Simulation summary

cubic Gd2O3, Cl replacing O, 1 out of 24 by SevenNet-0+D3(BJ) (machine-learned potential) => substitutional energy 2.8 eV
ordered In0.5Ga1.5O3 in Cm, #8 by PBE0@PBE => calculated energy gap 4.1 eV [lab value: In0.5Ga1.5O3 (alloy, monoclinic beta-Ga2O3 type (dominant), C2/m): band gap = 4.55 eV (film)]
γ-TiCu in P4/nmm, (100) surface, 6.2 Å film by PBE => DOS within ~0.2 eV of E_F 1.125 states/eV per atom
C in Fmmm, #69, two-dimensional crystal, 1-layer-thick film by rSCAN => E_vac − E_F 4.3 eV [lab value: C (graphene): work function = 4.5 eV (monolayer, neutral graphene)]
MgMnO6Ti2 in R3, #146 by PBE => maximum local spin moment 4.320 μB
Rh, (111)-oriented slab, around 11 Å in thickness by LDA => DOS within ~0.2 eV of E_F 1.537 states/eV per atom
NbSSe3W in P3m1, #156, neutral antisite Nb on the W sublattice, 24-site supercell by rev-vdW-DF2 => mean outward displacement of first-shell atoms from the defect site 0.031 Å, displacement d_max of the most displaced host atom 0.033 Å
CaN2 in I4/mmm, C substituting for N, 1 in 16 by r²SCAN => lattice constant a 3.595 Å, lattice parameter c 5.992 Å, mean separation between the doped site and its nearest neighbour (NN) 1.205 Å, volume change per atom 1.386 %
Ge2MgSc(010) slab in Amm2, #38, film thickness 6.1 Å by PBEsol => specific surface energy 1.2 J/m^2
C3N3NbTa5(010) slab in Amm2, #38, film thickness 13.6 Å by r²SCAN => average distance from each atom to its closest neighbor 2.069 Å, geometric slab thickness excluding atomic radii 12.69 Å, minimum nearest-neighbour distance 1.951 Å
HfSn2S6 in R-3 by HSE06@PBE => calculated energy gap 1.4 eV
Ir, neutral Ir self-interstitial, 27-atom simulation cell, with respect to the elemental phases by r²SCAN => defect formation energy 11.4 eV
HfO8Si2Zr in I-4m2, #119, neutral missing Si atom (site 1 of 2), 36-site supercell by PBEsol => total magnetization of the cell 4 μB, maximum local spin moment 0.709 μB
AsB2N(010) slab in C2/m, #12, film thickness 6.6 Å by r²SCAN => electron affinity (EA) 4.8 eV
alpha-quartz O2Si(0001) slab in P3221, #154, film thickness 7.4 Å by PBE => average distance from each atom to its closest neighbor 1.592 Å, geometric slab thickness excluding atomic radii 6.657 Å, minimum nearest-neighbour distance 1.523 Å
zinc blende Si0.5Ge0.5(110) slab, H-terminated 11.9 Å slab by PBE => ionization energy 4.5 eV
ordered Sn0.5Ge0.5O2 in Cmmm, #65, P replacing O (next to 1 Ge and 2 Sn), 1 out of 16 by HSE06@PBE => calculated width of the largest electronic gap close to E_F 0.751 eV, calculated energy gap between occupied and unoccupied states 0.751 eV, total magnetization of the cell 0.994 μB, maximum local spin moment 0.266 μB
Ag2Cr3S6Te in P-62m, #189 by rev-vdW-DF2 => net spin moment 0.2 Bohr magnetons per atom
VB in Fm-3m, (110) surface, 7.6 Å film by PBE => E_vac − E_F 4.3 eV
K4PtGeF12 in P-3m1, neutral H interstitial, 36-atom cell by PBEsol => calculated width of the largest electronic gap close to E_F 0.943 eV, calculated energy gap between occupied and unoccupied states 0.753 eV
MgSr(110) slab in Pm-3m, #221, film thickness 8.9 Å by PBE => specific surface energy 0.5 J/m^2
AuCd in P-6m2, (11-20) surface, 7.6 Å film by PBE+D3 => E_vac − E_F 4.3 eV
α-Zr(10-10) slab, film thickness 5.5 Å by PBEsol => specific surface energy 1.8 J/m^2 [lab value: Zr (α (hcp), P63/mmc): mean surface energy = 1.9 J/m²]
3R-MoSe2, two-dimensional crystal, 2 ML by vdW-DF-C09 => calculated minimum vertical band gap 1.492 eV [lab value: bulk MoSe2 (P63/mmc): smallest direct gap = 1.54 eV (spectroscopic ellipsometry)]
PSbSrZn2 in P3m1, #156 by PBE+D3(BJ) => DOS within ~0.4 eV of E_F 0.070 states/eV per atom
GeO8SiSn2 in C2, #5, neutral missing O atom (next to 1 Ge), 24-site supercell by r²SCAN => calculated width of the largest electronic gap close to E_F 1.764 eV, calculated energy gap between occupied and unoccupied states 1.764 eV
BiSb3Se3Te3 in Pm, #6 by PBE+D3(BJ) (remark: doubtful: the gap is so narrow that the bands may be inverted) => directional harmonic mean hole mass ⟨1/m_h*⟩⁻¹ 0.281 m₀
NbO8TaY2 in C2, #5, neutral missing Y atom (site 1 of 2), 24-atom simulation cell, with respect to the elemental phases by RPBE (remark: doubtful: it includes the strain energy of another functional's geometry) => defect formation energy 13.9 eV
CdLi2P2Zn in R3m, #160, Al replacing Zn, biaxial ε_∥ = +2% in (0001) ({111} in cubic indices), 1/4 substitution by PET-OMAD-S (machine-learned potential) => substitutional energy 0.0 eV
CuRu3 in Pm-3m, (111) surface, 8.6 Å film by vdW-DF-cx => E_vac − E_F 5.0 eV
CHfN2Nb2 in P-3m1, #164 by PBEsol => DOS within ~0.4 eV of E_F 0.365 states/eV per atom
InN(110) slab in F-43m, #216, film thickness 8.9 Å by PBE => ionization energy 5.2 eV